Task: estimate the DFT (PBEsol) result for frankdicksonite (BaF2) (+1.5% uniaxial strain along [110]).
Answer: cell volume per atom 19.6 Å3/atom
In experiments on unstrained BaF2 (Fm-3m), the volume is 19.86 Å³/atom (diffraction).

Task: estimate the PET-OMat-S (machine-learned potential) result for CaRh2P2 (space group I4/mmm).
Answer: cell volume per atom 15.8 Å3/atom

Q: What does r2SCAN meta-GGA give for B1 LaSe?
A: The C44 is 17.99 GPa, the isotropically averaged Drude plasma energy is 5.484 eV, the mean ρ_0 × λ over crystal directions is 12.04 10⁻¹⁶ Ω m², the Poisson's ratio (Voigt–Reuss–Hill average) is 0.297, the polycrystalline P-wave velocity is 4.321 km/s and the transverse elastic wave velocity in the polycrystal is 2.321 km/s.

Task: estimate the r2SCAN meta-GGA result for tetragonal Na2ClF (space group #123) (remark: doubtful: it includes the strain energy of another functional's geometry).
Answer: alloy formation enthalpy from the Fm-3m parent compounds NaCl and NaF 147.9 meV atom⁻¹

Task: estimate the DFT-LDA result for α-Ca (remark: doubtful: the average over energy may be far from the value at the Fermi level itself, and can even change the other way).
Answer: near-Fermi-level density of states (DOS, window half-width ≈ 0.2 eV) 1.240 states/eV per atom

Task: estimate the DFT (PBEsol) result for tetragonal Al3N2As (space group #119).
Answer: density 3.713 g cm⁻³, mean NN distance 2.019 Å, a 3.403 Å, lattice constant c 14.20 Å and average nearest-neighbor distance at the 4-coordinate N site 1.953 Å

Task: estimate the PET-MAD-S 1.6 (machine-learned potential) result for tetragonal Ca2ZnN2 (space group #139).
Answer: cell volume per atom 15.9 Å3/atom
When it is measured, the volume is 16.26 Å³/atom (diffraction).

Task: estimate the r2SCAN meta-GGA result for tetragonal VAl3 (space group #139) (on the lattice of TaAl3).
Answer: near-Fermi-level density of states (DOS, window half-width ≈ 0.2 eV) 0.175 states/eV per atom and average Fermi velocity 2.188 10⁵ m/s

Q: What does DFT-LDA give for cubic K (space group #229) (at 2 GPa)?
A: The near-Fermi-level density of states (DOS, window half-width ≈ 0.2 eV) is 0.689 states/eV per atom, the average Fermi velocity is 8.039 10⁵ m/s, the isotropically averaged Drude plasma energy is 4.647 eV and the mean ρ_0 × λ over crystal directions is 17.98 10⁻¹⁶ Ω m².
As measured, K (Im-3m) at ambient pressure has a plasma energy of 3.94 eV (from optical plasma edge, core polarisation neglected).

Q: What does DFT (PBEsol) give for rhombohedral LaAlO3 (space group R-3c) (+0.5% biaxial strain in the (0001) plane)?
A: The (0001) out-of-plane strain is -0.235 %.

Q: What does DFT (PBEsol) give for tetragonal Zr2HfCN2 (space group #139) (on the lattice of Ti2HfCN2)?
A: The near-Fermi-level density of states (DOS, window half-width ≈ 0.2 eV) is 0.233 states/eV per atom, the isotropically averaged Drude plasma energy is 7.496 eV, the in-plane Drude plasma frequency is 7.699 eV, the Drude ħω_p (c-axis component) is 7.073 eV, the mean ρ_0 × λ over crystal directions is 8.722 10⁻¹⁶ Ω m² and the ρ_0λ within the basal plane is 8.426 10⁻¹⁶ Ω m².

Q: What does DFT (PBE) give for cubic AlP (+1% biaxial strain in the (001) plane, other dimensions held)?
A: The calculated VBM–CBM gap is 1.57 eV.
Measurements on unstrained AlP (zincblende, F-43m) find a band gap of 2.45 eV (298 K, indirect).